Calculated properties

compound; symmetry; observed; functional; atomic volume [Å³ per atom]
Au₂Ga; I4/mmm; Au2Ga (Cmc21): volume 16.81 Å³/atom (diffraction); DFT-r2SCAN; 17